Calculated properties

| crystal | space group | system | method | remark | result | measured |
|---|---|---|---|---|---|---|
| BiSb3Se3Te3 | Cm | sheet, 1 layer | PBE+D3(BJ) | doubtful | electron affinity 4.27 eV | - |
| Cs3Rb3Cl3IBr2 | Cmm2 | - | r2SCAN | doubtful: it includes the strain energy of another functional's geometry | energy of formation -2.10 eV per atom | - |
| Ta2NbHf2C5 | Imm2 | - | PET-MAD-S 1.6 (machine-learned potential) | - | bulk modulus 245 GPa | - |
| dihafnium sulfide | P63/mmc | -0.8% biaxial strain in the (0001) plane | WC | - | density of states within about 0.4 eV of the Fermi level 0.439 states/eV per atom | - |
| SnGeSb4Te8 | Cm | - | MACE-MPA-0+D3(BJ) (machine-learned potential) | - | lowest optical phonon at the zone centre (negative if imaginary) 40.27 cm⁻¹ | - |
| Na3Cl2Br | I4/mmm | - | PBEsol | - | volume 23.3 Å³ per atom | - |
| HgCdSTe | R3m | substitutional Sb impurity at the Te site (Sb_Te), substituted fraction x = 1/7 | r2SCAN | doubtful: it includes the strain energy of another functional's geometry | substitution energy 1.50 eV | - |
| Cu2SrSb2(100) surface | P4/nmm | film 6.9 angstroms in thickness | PBE | - | density of states within about 0.2 eV of the Fermi level 0.417 states/eV per atom | - |
| Ni4CoFe3B4 | Amm2 | - | PBEsol | - | density of states within about 0.4 eV of the Fermi level 0.890 states/eV per atom; spin polarisation near the Fermi level -21.64 %; largest spin moment on one atom 1.705 μB; energy of mixing from FeNiB and CoNiB in the Fmmm structure 3.786 meV/atom | - |
| SnZrHf2Se8 | - | two-dimensional (2D) nanosheet | revPBE | - | work function 5.87 eV | - |
| rocksalt lead selenide(110) surface | - | film 11.0 angstroms in thickness | SCAN | doubtful: it includes the strain energy of another functional's geometry | surface energy 0.51 J/m² | - |
| B2 CuSc(110) surface | - | film 4.6 angstroms in thickness | PBE | - | work function 3.47 eV | - |
| VNbO5(010) surface | Cm | film 7.4 angstroms in thickness | r²SCAN+rVV10 | - | electron affinity 4.99 eV | - |
| Sn2HfCdAu2(11-20) surface | R3m | film 9.2 angstroms in thickness | PBE | - | surface energy 0.90 J/m² | - |
| HgCd2S3 | Cm | substitutional Sb impurity at the S site (Sb_S) (next to 2 Cd and 2 Hg), substituted fraction x = 1/15 | PBEsol+D3 | doubtful: it includes the strain energy of another functional's geometry | substitution energy 2.63 eV | - |
| shcherbinaite (vanadium pentoxide) | - | (010) facet, film 5.8 angstroms in thickness | r2SCAN | - | surface energy 0.78 J/m² | - |
| Ta3Ge4Si2(001) surface | C222 | film 6.7 angstroms in thickness | r2SCAN | - | work function 4.26 eV | - |
| 3R-MoSSe | - | two-dimensional (2D) nanosheet, thickness 1 layer | LDA | - | calculated band gap 1.68 eV | MoSSe (P3m1): optical gap 1.78 eV (film, 1 layer, 0 K, photoluminescence of the neutral exciton) |
| ThAl2 | P6/mmm | (11-20) surface, 4.4 Å film | r²SCAN+rVV10 | - | density of states within about 0.2 eV of the Fermi level 1.183 states/eV per atom | - |
| NiPdGeSi(110) surface | Pmm2 | film 7.1 angstroms in thickness | PBEsol | - | density of states within about 0.2 eV of the Fermi level 0.404 states/eV per atom | - |
| lautite (CuAsS) | - | - | PBE+D3 | - | density of states within about 0.4 eV of the Fermi level 0.106 states/eV per atom | - |
| SnInAu(11-20) surface | R-3m | film 7.0 angstroms in thickness | r²SCAN+SOC | - | calculated band gap 0.00 eV | - |
| SrBaO2 | - | slab model of the (11-20) surface, around 8 Å thick, {110} surface in the parent cubic setting, substitutional Pb on the outermost Ba sites | r2SCAN | - | electron affinity 1.05 eV | - |
| IrK4O4 | I4/m | neutral vacancy on the O sublattice (V_O), 36-site supercell | LDA | - | calculated gap between filled and empty levels 0.000 eV | - |
| CuZrSi2 | P4/nmm | substitutional As impurity at the Si site (As_Si) (4-fold site), substituted fraction x = 1/16 | PBEsol | - | density of states within about 0.4 eV of the Fermi level 0.301 states/eV per atom | - |
| MoWSe4 | P-6m2 | neutral vacancy on the Mo sublattice (V_Mo), pure-element reservoirs, 24-atom supercell | LDA | doubtful: it includes the strain energy of another functional's geometry | defect formation energy 5.45 eV | - |
| rutile tin dioxide(110) surface | - | film 13.5 angstroms in thickness | PBEsol | - | ionization potential 7.55 eV | SnO2 (rutile, P42/mnm): ionisation energy 8.5 eV |
| TiHfGe2Si2(110) surface | F222 | film 8.6 angstroms in thickness | PBEsol | - | work function 4.07 eV | - |
| Al2CuCo(110) surface | P4/mmm | film 8.2 angstroms in thickness | vdW-DF-cx | - | net moment 0.08 μB per atom | - |
| Sn2S3Se | P3m1 | substitutional Cl impurity at the Se site (Cl_Se), substituted fraction x = 1/4 | PBE+D3(BJ) | - | lattice constant a 3.712 Å; lattice constant c 11.70 Å; mean distance from the doped site to its 3 nearest neighbours 2.759 Å; change in volume per atom -0.083 % | - |
| Ag2AuTi(110) surface | P4/mmm | film 9.5 angstroms in thickness | PBEsol | - | net moment 0.30 μB per atom | - |
| Ge2Si(100) surface | Imma | slab thickness 5.9 Å, H-passivated | revPBE | - | ionization potential 4.56 eV | - |